{"formula": "Al2PAs(11-20) slab", "sg": "R3m", "case": "3.9 Å film", "xc": "vdW-DF-cx", "electron affinity (EA) [eV]": 3.57}
{"formula": "Na2LiGaAs2(110) slab", "sg": "Cmce", "case": "4.6 Å film", "xc": "HSE06@PBE", "electron affinity (EA) [eV]": 2.78}
{"formula": "Pb5Se3Te2(100) slab", "sg": "C2/m", "case": "12.9 Å film", "xc": "revPBE", "electron affinity (EA) [eV]": 3.67}
{"formula": "B2CSe", "case": "two-dimensional crystal", "xc": "revPBE", "remark": "doubtful", "electron affinity (EA) [eV]": 1.91}
{"formula": "rock salt SnSe(001) slab", "case": "9.1 Å film", "experiment": "SnSe (orthorhombic (GeS-type, Pnma)): electron affinity = 4.03 eV ((100) face, photoemission plus optical absorption)", "xc": "hybrid DFT (HSE06)", "electron affinity (EA) [eV]": 3.71}
{"formula": "Y2HfGeO7", "sg": "Cm", "case": "(010) surface, 13.9 Å film", "xc": "HSE06@PBE", "electron affinity (EA) [eV]": 1.63}
{"formula": "MgHgSeTe(11-20) slab", "sg": "P3m1", "case": "4.4 Å film", "xc": "revTPSS", "electron affinity (EA) [eV]": 3.59}
{"formula": "GeSi2N4", "sg": "P21/m", "case": "(010) surface, 5.9 Å film", "xc": "DFT (PBE)", "electron affinity (EA) [eV]": 4.47}